## wurtzite CdS (space group P6_3mc)
PBEsol results
remark: doubtful
average high-frequency dielectric constant: 6.259
orientationally averaged refractive index in the long-wavelength limit: 2.502
measured: electronic permittivity = 5.26, refractive index = 2.5 (visible spectrum)

## TlI-type AgCl (space group Cmcm)
r2SCAN results
average high-frequency dielectric constant: 4.857
orientationally averaged refractive index in the long-wavelength limit: 2.204
measured: AgCl (Fm-3m): electronic permittivity = 4 (square of refractive index); AgCl (rock salt (B1), Fm-3m): refractive index = 2.0622 (at 589 nm)

## rock-salt LiCl (space group Fm-3m)
PBE+D3(BJ) results
average high-frequency dielectric constant: 3.020
orientationally averaged refractive index in the long-wavelength limit: 1.738
optical birefringence (extraordinary minus ordinary): 0.000
measured: electronic permittivity = 2.75 (NaCl structure, 290 K), refractive index = 1.662 (at 589 nm, 298 K)

## MgZnO2 (space group Pmc2_1)
r2SCAN+D3(BJ)-ATM results
average high-frequency dielectric constant: 3.389
orientationally averaged refractive index in the long-wavelength limit: 1.841

## NbVO5 (space group Cm), (001)-plane biaxial strain: +1.6%
PBEsol results
average high-frequency dielectric constant: 5.961
orientationally averaged refractive index in the long-wavelength limit: 2.442

## Al5P3As2 (space group I-4m2), (110)-plane biaxial strain: -2.25%
PBEsol results
remark: doubtful
average high-frequency dielectric constant: 8.738
orientationally averaged refractive index in the long-wavelength limit: 2.956

## β-Si3N4
LDA results
average high-frequency dielectric constant: 4.280
measured: electronic permittivity = 4

## rutile GeO2, (100)-plane biaxial strain: +2%
PBE results
remark: doubtful
average high-frequency dielectric constant: 4.848
orientationally averaged refractive index in the long-wavelength limit: 2.202
measured: unstrained GeO2 (P42/mnm): electronic permittivity = 4.1 (in the basal plane); unstrained GeO2 (tetragonal, rutile, P42/mnm): refractive index = 2.05

## CsLiMoSe4 (space group F-43m)
PBEsol results
remark: doubtful
average high-frequency dielectric constant: 4.483
orientationally averaged refractive index in the long-wavelength limit: 2.117

## AlBNP (space group P3m1)
PBEsol results
remark: doubtful
average high-frequency dielectric constant: 7.504
orientationally averaged refractive index in the long-wavelength limit: 2.739

## InAlN2 (space group P3m1)
PBE results
remark: doubtful
average high-frequency dielectric constant: 6.534

## Al3AsSb2 (space group Imm2)
PBEsol results
remark: doubtful
average high-frequency dielectric constant: 11.60
orientationally averaged refractive index in the long-wavelength limit: 3.405